Calculated properties

When Ga2SeS in R3m is calculated with PBEsol+D3, the energy of formation is -0.67 eV/atom.

We ran r²SCAN+rVV10 on MoSeTe in P3m1 (on the lattice of MnSeTe) and found that its bulk modulus is 49 GPa.

When C₁₄H₁₄N₄O₄ in P-1, No. 2 (under biaxial strain of +3% in the (001) plane) is calculated with r²SCAN+rVV10 (remark: doubtful), the mean electron mass is 2.92 m_e.

We ran HSE06 on MgCdZn₄Te₆ in P3m1, No. 156 and found that its calculated band gap is 1.86 eV.

When CH₃N₃O₂Se in P-1, No. 2 (at a pressure of 4 GPa) is calculated with LDA, the volume is 9.5 Å³/atom.

When HfGeN₂O in Cc, No. 9 (under biaxial strain of -1.5% in the (001) plane) is calculated with HSE06, the mean electron mass is 0.57 m_e.

We ran PET-OMat-S (machine-learned potential) on In₆MoO₁₂ in R-3, No. 148 and found that its elastic constant C44 is 68.70 GPa, its Poisson's ratio (Hill average) is 0.321, its longitudinal speed of sound in a polycrystal is 5.811 km/s, its transverse speed of sound in a polycrystal is 2.982 km/s and its elastic Debye temperature is 425.4 K.

We ran MACE-MPA-0 (machine-learned potential) on CrPd6Au2 in C2/m and found that its shear modulus (Hill average) is 50.41 GPa, its Young's modulus (Hill average) is 135.6 GPa, its Poisson's ratio (Hill average) is 0.345, its longitudinal speed of sound in a polycrystal is 4.112 km/s, its transverse speed of sound in a polycrystal is 2.001 km/s and its elastic Debye temperature is 266.2 K.

We ran rVV10 on C₁₄H₁₂N₂O₄ in P-1, No. 2 (at a pressure of 6 GPa) (remark: doubtful: two programs disagree under rVV10) and found that its hole mass (harmonic mean over directions) is 5.084 m_e.

When Au₇AgCuSn₃ in Imm2, No. 44 is calculated with r2SCAN, the volume is 18.5 Å³/atom.

We ran HSE06 on alpha-PbO2-type germanium oxide in Pbcn, No. 60 and found that its density is 6.374 g/cm³, its mean distance to the nearest neighbour is 1.864 Å, its lattice constant a is 4.308 Å, its lattice constant b is 5.316 Å, its lattice constant c is 4.761 Å and its mean distance from the Ge site to its 7 nearest neighbours is 2.036 Å. Measurements on GeO2 (α, tetragonal, P42/mnm) find a density of 6.239 g/cm³ (293 K).

We ran MACE-MPA-0 (machine-learned potential) on Ta in Im-3m and found that its volume is 18.3 Å³/atom. In the lab, Ta (Im-3m) shows a volume of 18.01 Å³/atom (diffraction).

When V₂Nb₂C₃ in C2/m, No. 12 is calculated with PBEsol, the volume is 10.9 Å³/atom.

We ran rVV10 on C₂N₂Se in Cmce, No. 64 and found that its hole mass (harmonic mean over directions) is 1.607 m_e.

We ran HSEsol on SrCaPd₂Ga₄Si₂ in C2, No. 5 and found that its volume is 18.3 Å³/atom.

We ran PET-OMat-S (machine-learned potential) on NaLaTl2I6 in R3 and found that its energy of formation is -1.27 eV/atom.